Computed values

crystal & space group & case & theory & remark & result & experiment \\
\hline
Co$_{2}$NiSi$_{6}$ & P$\bar{3}$m1 & (11$\bar{2}$0) plane strained biaxially by +1.2% & PBE & - & computed E$_{g}$ 0.00 eV & - \\
TiIrO$_{3}$ & R3 & - & PET-OMat-S (machine-learned potential) & - & lowest ω$_{opt}$(Γ) (< 0 if imaginary) 112.8 cm⁻¹ & - \\
CuAu-I ordered InGaAs$_{2}$ & - & - & PET-OMat-S (machine-learned potential) & - & ΔE$_{f}$ -0.26 eV/atom & - \\
ScInN2 & P3m1 & +1.5% biaxial strain in the (0001) plane & PBEsol & - & average volume per atom 14.9 Å³/atom & - \\
La$_{4}$Mn$_{3}$FeSi$_{4}$ & Pmm2 & (001) plane strained biaxially by +1.5% & WC & - & density of states N(E) averaged over approximately E$_{F}$ ± 0.4 eV 0.904 states/eV per atom; electron spin polarization in an energy window around E$_{F}$ -38.24 %; largest local spin magnetic moment μ$_{spin}$ 1.865 Bohr magnetons & - \\
Zn$_{6}$S$_{5}$Se & P$\bar{4}$m2 & - & Stillinger-Weber (force field) & - & elastic tensor component C$_{44}$ 27.44 GPa; Voigt-Reuss-Hill Poisson ratio ν$_{VRH}$ 0.358; speed of sound (longitudinal, polycrystalline) 5.145 km/s; transverse sound velocity v$_{t}$ of the polycrystalline aggregate 2.420 km/s; Debye temperature from elastic constants 297.1 K & - \\
BiScO$_{3}$ (bismuth scandium oxide) & R3c & - & PBEsol & - & average volume per atom 13.5 Å³/atom & BiScO3 (C2): volume = 13.73 Å³/atom (diffraction) \\
BiNbO$_{4}$ (bismuth orthoniobate) & Cmmm & - & PBEsol & - & longest O bond length in the first coordination shell 2.045 Å & - \\
Sc$_{2}$PbSi & Pmn2$_{1}$ & - & PET-OMat-S (machine-learned potential) & without LO-TO splitting & highest Γ-point phonon frequency 303 cm⁻¹ & - \\
SrPbHf$_{2}$O$_{6}$ & P4/mmm & - & PBE & doubtful & direction-averaged hole mass m$_{h}$ (harmonic mean) 1.562 m_0 & - \\
GeHfO4 & F-43m & - & r2SCAN & - & effective mass of electrons 0.72 m_0 & - \\
Hf$_{2}$SiN$_{4}$ & Cc & - & MS2 & - & effective mass of electrons 1.28 m_0 & - \\
Fe$_{3}$TeO$_{6}$ & R3 & - & HSEsol & - & largest local spin magnetic moment μ$_{spin}$ 3.905 Bohr magnetons & - \\
NaCl-type lanthanum monoselenide & - & - & PET-MAD-S 1.6 (machine-learned potential) & - & G$_{Hill}$ 33.09 GPa; polycrystalline Young's modulus (Hill) 86.81 GPa; elastic tensor component C$_{11}$ 174.7 GPa; elastic tensor component C$_{12}$ 27.95 GPa; elastic tensor component C$_{44}$ 18.13 GPa; Voigt-Reuss-Hill Poisson ratio ν$_{VRH}$ 0.312 & - \\
Fe$_{3}$Co$_{2}$Mn & P$\bar{3}$m1 & - & PBE & - & density of states N(E) averaged over approximately E$_{F}$ ± 0.2 eV 0.952 states/eV per atom; electron spin polarization in an energy window around E$_{F}$ 28.18 %; largest local spin magnetic moment μ$_{spin}$ 2.571 Bohr magnetons & - \\
Pt$_{3}$Cu & Pmmm & under uniaxial strain of -1.2% in the [001] direction & MACE-MPA-0 (machine-learned potential) & - & total energy per atom referenced to zero strain 1.452 meV/atom; applied uniaxial stress (σ > 0 for tension) -2.705 GPa & - \\
TaWSe4 & P-6m2 & on the lattice of TaWS4 & SCAN & - & density of states N(E) averaged over approximately E$_{F}$ ± 0.2 eV 0.442 states/eV per atom & - \\
MgB$_{2}$ZrO$_{6}$ & R$\bar{3}$ & at the lattice parameters of MgB$_{2}$TiO$_{6}$ & PBEsol & - & avg. NN distance r$_{NN}$ 1.505 Å; average of the 6 shortest interatomic distances from the Zr site 2.069 Å & - \\
MnTe (manganese monotelluride) & P6$_{3}$/mmc & (0001) plane strained biaxially by +1.2% & PBE & - & computed E$_{g}$ 0.00 eV & unstrained MnTe (NiAs type, P63/mmc): band gap = 1.3 eV (bulk crystal) \\
TiCu & R-3m & - & r2SCAN+rVV10 & doubtful: it includes the strain energy of another functional's geometry & ΔE$_{f}$ 0.16 eV/atom & TiCu (P4/nmm): formation enthalpy = -22.25 kJ/mol (calorimetry) \\
YCo$_{4}$B & P6/mmm & FM spin arrangement & PBEsol & - & ΔE$_{f}$ -0.33 eV/atom & - \\
KNaTa$_{2}$O$_{6}$ & P4/mmm & - & PBEsol & - & elastic tensor component C$_{33}$ 462.8 GPa; elastic tensor component C$_{44}$ 84.90 GPa & - \\
Co2TaO4 & Imma & - & PET-OMat-S (machine-learned potential) & without LO-TO splitting & highest Γ-point phonon frequency 609 cm⁻¹ & - \\
Li$_{2}$NF & P$\bar{6}$m2 & at a pressure of 5 GPa & PBEsol & - & a 2.951 Å; unit cell dimension c 8.700 Å; density 2.372 g cm⁻³; avg. NN distance r$_{NN}$ 1.824 Å & - \\
CaIn$_{2}$Te$_{4}$ & I$\bar{4}$ & - & WC & - & ΔE$_{f}$ -0.57 eV/atom & - \\
Sc$_{2}$Al$_{2}$Sn & P4/mbm & - & PET-OMat-S (machine-learned potential) & - & ΔE$_{f}$ -0.43 eV/atom & - \\
Mg$_{3}$Zn$_{4}$S$_{3}$Se$_{4}$ & Imm2 & (001) plane strained biaxially by -1.5% & SevenNet-l3i5 (machine-learned potential) & - & total energy per atom referenced to zero strain 1.960 meV/atom; average in-plane stress (tensile positive) -0.908 GPa & - \\
Li2SnN2 & P-3m1 & +3.38% shear strain between [0001] and [1-100] & PBE0 & - & computed E$_{g}$ 3.89 eV & - \\
wurtzite gallium monophosphide & P6$_{3}$mc & under uniaxial strain of +1.2% in the [11$\bar{2}$0] direction & GW (G0W0@PBEsol) & - & computed E$_{g}$ 1.86 eV & GaP (wurtzite, P63mc): band gap = 2.13 eV (nanostructure, 4 K) \\
TaGe & F$\bar{4}$3m & - & RPBE & without LO-TO splitting & highest Γ-point phonon frequency 228 cm⁻¹ & - \\
CuScO$_{2}$ (copper scandium oxide) & Fm$\bar{3}$m & at a pressure of 8 GPa & HSEsol & - & computed E$_{g}$^dir 4.258 eV & CuScO2 (3-layer polytype, R-3m) at ambient pressure: optical gap = 3.88 eV (powder, UV-vis absorption spectra) \\
HfTi$_{2}$VO$_{8}$ & P2 & - & HSE06 & - & magnetization M 0.08 μB per atom & - \\